{"formula": "Ti3MoSi2", "sg": "Fmm2, #42", "case": "[010] axis strained uniaxially by -1%", "xc": "r2SCAN+SOC", "volume per atom [Å³ per atom]": 15.0}
{"formula": "PbSn4SeTe4", "sg": "I4/mmm, #139", "xc": "HSE", "volume per atom [Å³ per atom]": 31.6}
{"formula": "Ga3Al2BAs6", "sg": "P3m1, #156", "case": "+0.8% isotropic strain within the (0001) plane", "xc": "CAM-B3LYP", "volume per atom [Å³ per atom]": 21.6}
{"formula": "Hf4Te3Se", "sg": "C2", "xc": "GGA-PBEsol", "volume per atom [Å³ per atom]": 21.8}
{"formula": "Ir2CuAl6", "sg": "P-3m1, #164", "xc": "PET-OMAD-S (machine-learned potential)", "volume per atom [Å³ per atom]": 16.4}
{"formula": "Zr8Co2FeNi", "sg": "P422", "xc": "GGA-PBEsol", "volume per atom [Å³ per atom]": 17.7}
{"formula": "Cd3HgSe4", "sg": "R3m", "xc": "r2SCAN+D3(BJ)-ATM", "volume per atom [Å³ per atom]": 28.7}
{"formula": "Li3YAs2", "sg": "C2/m", "xc": "PET-MAD-S 1.6+D3(BJ) (machine-learned potential)", "volume per atom [Å³ per atom]": 17.0}
{"formula": "RuPdZnGa", "sg": "Pmmm", "xc": "TPSS", "volume per atom [Å³ per atom]": 13.7}
{"formula": "Hf3Ti2In", "sg": "Cmmm, #65", "case": "under an applied pressure of 3 GPa", "xc": "GGA-PBEsol", "volume per atom [Å³ per atom]": 19.2}
{"formula": "Ag3VTe4", "sg": "P-43m, #215", "case": "+2% isotropic strain within the (110) plane", "xc": "r²SCAN", "volume per atom [Å³ per atom]": 33.6}
{"formula": "Ag2CdSnSSe3", "sg": "Cm, #8", "xc": "r2SCAN50", "volume per atom [Å³ per atom]": 26.8}
{"formula": "CoGaSn", "sg": "F-43m, #216", "xc": "r²SCAN", "volume per atom [Å³ per atom]": 16.9}
{"formula": "KHg2AlS4", "sg": "I222, #23", "xc": "LDA", "volume per atom [Å³ per atom]": 23.8}
{"formula": "MgHg2Cd2S5", "sg": "Imm2, #44", "xc": "PET-OMAD-S (machine-learned potential)", "volume per atom [Å³ per atom]": 24.5}
{"formula": "zincblende mercury(II) telluride", "case": "-4.5% isotropic strain within the (001) plane", "xc": "BEEF-vdW", "volume per atom [Å³ per atom]": 37.0, "measured": "unstrained HgTe (F-43m): volume 34.01 Å³/atom (diffraction)"}
{"formula": "MgTaN2", "sg": "I4_1/amd, #141", "xc": "optB86b-vdW", "volume per atom [Å³ per atom]": 10.2}
{"formula": "Ra4BiP3H4", "sg": "R3m", "xc": "r²SCAN", "volume per atom [Å³ per atom]": 29.3}
{"formula": "MoGeSi", "sg": "Fdd2, #43", "xc": "PET-OMAD-S (machine-learned potential)", "volume per atom [Å³ per atom]": 14.0}
{"formula": "zincblende aluminium nitride", "xc": "LDA", "volume per atom [Å³ per atom]": 10.3, "measured": "AlN (P63mc): volume 10.43 Å³/atom (diffraction)"}
{"formula": "WCoNiSi3", "sg": "Pmm2", "xc": "r²SCAN", "volume per atom [Å³ per atom]": 13.6}
{"formula": "4H-germanium", "xc": "PET-OMat-S (machine-learned potential)", "volume per atom [Å³ per atom]": 24.0, "measured": "Ge (Fd-3m): volume 22.64 Å³/atom (298 K, diffraction)"}
{"formula": "K2NbRuO6", "sg": "Fm-3m, #225", "xc": "TPSS", "volume per atom [Å³ per atom]": 12.4}
{"formula": "Ba3P2O2S6", "sg": "P-3m1", "xc": "LDA", "volume per atom [Å³ per atom]": 22.8}
{"formula": "In2AlN2As", "sg": "P3m1, #156", "xc": "GGA-PBEsol", "volume per atom [Å³ per atom]": 17.3}
{"formula": "CaMgPH", "sg": "P4/nmm, #129", "xc": "PET-OMAD-S (machine-learned potential)", "volume per atom [Å³ per atom]": 16.8}
{"formula": "ferroelectric lithium metaniobate", "sg": "R3c, #161", "case": "+1% isotropic strain within the (0001) plane", "xc": "PET-OMat-S+D3(BJ) (machine-learned potential)", "volume per atom [Å³ per atom]": 10.9, "measured": "unstrained LiNbO3 (R3c): volume 10.62 Å³/atom (293 K, diffraction)"}
{"formula": "zinc selenogallate", "sg": "P-42m, #111", "xc": "HSE", "volume per atom [Å³ per atom]": 24.2}
{"formula": "NaSrAlH6", "sg": "F-43m, #216", "xc": "r2SCANh", "volume per atom [Å³ per atom]": 11.2}
{"formula": "zirconium orthogermanate", "sg": "I4_1/a, #88", "case": "+4.5% isotropic strain within the (001) plane", "xc": "GGA-PBEsol", "volume per atom [Å³ per atom]": 11.0, "measured": "unstrained ZrGeO4 (I41/a): volume 10.41 Å³/atom (diffraction)"}
{"formula": "CrFePt2", "sg": "I-4m2, #119", "xc": "PET-OMat-S (machine-learned potential)", "volume per atom [Å³ per atom]": 13.3}
{"formula": "MgYZn2Ga", "sg": "I-4m2, #119", "xc": "PET-OMat-S (machine-learned potential)", "volume per atom [Å³ per atom]": 19.6}